Computed values

silver copper iodide AgCuI<sub>2</sub> (#164) / HSE06+D3 / calculated band gap 2.57 eV
strontium calcium antimonide SrCa<sub>2</sub>Sb<sub>2</sub> (#164) / DD-RSH-CAM with spin-orbit coupling / calculated band gap 1.93 eV
NbO2Br (P21/m) / HSE06 with spin-orbit coupling / calculated band gap 2.74 eV
sodium yttrium telluride NaYTe<sub>2</sub> (#166) / hybrid DFT (HSE06) / calculated band gap 1.86 eV
enargite-type copper(I) tetrathiophosphate / hybrid DFT (HSE06) / calculated band gap 2.24 eV
lanthanum aluminum nitride LaAlN<sub>2</sub> (#122) / hybrid DFT (HSE06) / calculated band gap 3.23 eV
Hf<sub>2</sub>IBr<sub>6</sub> (#2) / hybrid DFT (HSE06) / calculated band gap 1.20 eV
lutetium oxysulphide (Lu<sub>2</sub>O<sub>2</sub>S) (#164) / DFT (r2SCAN) / calculated band gap 3.48 eV [measured: band gap = 4.48 eV (powder, diffuse reflectance)]
tetra-auricupride (CuAu) / DFT (r2SCAN) / calculated band gap 0.00 eV
intermetallic Hf<sub>2</sub>Au (#139) / r²SCAN+rVV10 / calculated band gap 0.00 eV
thallium thulium sulfide TlTmS<sub>2</sub> (#166) / hybrid DFT (HSE06) (remark: 4f levels left out) / calculated band gap 1.78 eV
tribarium diarsenide (Ba<sub>3</sub>As<sub>2</sub>) (#63) / r²SCAN+rVV10 / calculated band gap 0.00 eV
RhSbF<sub>8</sub> (#2) / hybrid DFT (HSE06) / calculated band gap 3.49 eV
KCoS2 (P63/mmc) / r²SCAN+rVV10 / calculated band gap 1.30 eV
neptunium palladium arsenide NpPd<sub>2</sub>As<sub>2</sub> (#139) / DFT (r2SCAN) / calculated band gap 0.00 eV
BaBiO<sub>2</sub>I (#63) / hybrid DFT (HSE06) / calculated band gap 4.00 eV
indium tin fluoride InSnF<sub>7</sub> (#4) / hybrid DFT (HSE06) / calculated band gap 5.61 eV
ThTeI<sub>2</sub> (#12) / hybrid DFT (HSE06) / calculated band gap 1.59 eV
Rb2BaO2 (P-3m1) / hybrid DFT (HSE06) / calculated band gap 2.41 eV
MgGeTeO<sub>6</sub> (#163) / hybrid DFT (HSE06) / calculated band gap 4.77 eV
Sr3Be4N4Te (P4/nbm) / DD-r²SCANH with spin-orbit coupling / calculated band gap 2.62 eV
YLF (lithium yttrium tetrafluoride) / an optimally tuned hybrid with spin-orbit coupling / calculated band gap 13.52 eV [measured: band gap = 10.48 eV]
Ni6Ge2Si (P-62m) / DFT (r2SCAN) / calculated band gap 0.00 eV
potassium lead fluoride KPb<sub>2</sub>F<sub>5</sub> (#44) / hybrid DFT (HSE06) / calculated band gap 5.14 eV
rubidium zinc hafnium oxide Rb<sub>2</sub>ZnHfO<sub>4</sub> (#82) / DFT (r2SCAN) / calculated band gap 3.61 eV
iron cobalt germanide Fe<sub>2</sub>CoGe (#216) / DFT (r2SCAN) / calculated band gap 0.00 eV
BaAs<sub>4</sub>O<sub>6</sub>Te (#191) / r²SCAN+rVV10 / calculated band gap 1.00 eV
lutetium magnesium hydride Lu<sub>4</sub>Mg<sub>8</sub>H (#8), non-spin-polarized / DFT (r2SCAN) / calculated band gap 0.00 eV
K4NaAlS4 (I222) / hybrid DFT (HSE06) / calculated band gap 3.78 eV
barium calcium titanium oxide BaCaTi<sub>2</sub>O<sub>6</sub> (#160) / hybrid DFT (HSE06) / calculated band gap 3.87 eV
Ag<sub>4</sub>O(SeO<sub>4</sub>) (#82) / hybrid DFT (HSE06) / calculated band gap 0.90 eV
scheelite-type thallium(I) pertechnetate / r²SCAN+rVV10 / calculated band gap 2.21 eV